- Pd2InSn (space group Pmmm, #47): PET-MAD-S 1.6 (machine-learned potential) average volume per atom 18 Å³ per atom
- Cs2PbF2I4 (space group I4/mmm, #139): SevenNet-l3i5 (machine-learned potential) (remark: doubtful: it relaxed to a cell whose proportions differ from the given one's by over 8%) average volume per atom 44 Å³ per atom
- YIn3AlN5 (space group R3m, #160): r²SCAN-L average volume per atom 15 Å³ per atom
- NbMoSn2S8 (space group C2/m, #12): GGA-PBEsol average volume per atom 22 Å³ per atom
- Ta3WSe8 (space group R-3m, #166): rev-vdW-DF2 average volume per atom 22 Å³ per atom
- B1 strontium sulphide: AM05 average volume per atom 27 Å³ per atom [measured: volume 27.27 Å³/atom (diffraction)]
- Pb4ZnTe5 (space group C2/m, #12): MACE-MPA-0 (machine-learned potential) average volume per atom 33 Å³ per atom
- Mn5FeC2 (space group Pmn2_1, #31), at 4 gigapascals: GGA-PBEsol average volume per atom 9 Å³ per atom
- Sc6Ru4FeCo (space group P4/mmm): CHGNet 0.3.0 (machine-learned potential) average volume per atom 16 Å³ per atom
- Ga2TeSe4 (space group I4/m, #87), [001] axis strained uniaxially by +1%: CAM-B3LYP average volume per atom 29 Å³ per atom
- Hg3Be4S3Te4 (space group R3m, #160): PET-OMat-S (machine-learned potential) average volume per atom 24 Å³ per atom
- WReS2Te2 (space group Cm, #8), at 4 gigapascals: BEEF-vdW average volume per atom 21 Å³ per atom